Calculated properties

At the PBEsol level, CrAl5 (space group P6322) shows a volume of 14.4 Å^3/atom.
According to SOGGA, HfTiSi (space group Fmmm) has a volume of 16.6 Å^3/atom.
At the PBEsol level, Cd4Zn3S6Se (space group R3m) shows a volume of 22.7 Å^3/atom.
According to r2SCAN+D3(BJ)-ATM, Cu5Ge (space group R32) has a volume of 11.9 Å^3/atom.
At the AM05 level, alpha-Ti (space group P63/mmc) (-1% strain applied along the [11-20] axis) shows a volume of 16.6 Å^3/atom. Experimentally, unstrained Ti (P63/mmc) has a volume of 17.64 Å³/atom (diffraction).
According to r2SCAN, AlB4N5 (space group R3m) (at 15 GPa) has a volume of 6.5 Å^3/atom.
According to PBEsol, In2P2S2Te5Se (space group P1) has a volume of 30.4 Å^3/atom.
According to MS-PBEl, Ga3NAs2 (space group P3m1) (3 GPa) has a volume of 18.5 Å^3/atom.
According to r2SCAN, MgZr2Al (space group I4/mmm) has a volume of 20.5 Å^3/atom.
At the r2SCANh level, Cd3HgTe4 (space group Amm2) shows a volume of 37.0 Å^3/atom.
At the SevenNet-0 (machine-learned potential) level, V3Mo3Ge2Si (space group P-62m) shows a volume of 14.8 Å^3/atom.
At the HSE06 level, RbKS (space group Pnma) shows a volume of 32.9 Å^3/atom.
According to HSE06, MgCdSnS3 (space group P3m1) (-0.5% (11-20) biaxial strain) has a volume of 20.8 Å^3/atom.
According to rigid-ion Morse (force field), LiFeZr2O6 (space group R3) has a volume of 11.5 Å^3/atom.
At the r2SCAN level, Sc2CuGa (space group P4/mmm) shows a volume of 17.9 Å^3/atom.
According to PBEsol, Lu2AsBi (space group R-3m) (+1.2% biaxial strain in the (0001) plane) has a volume of 25.5 Å^3/atom.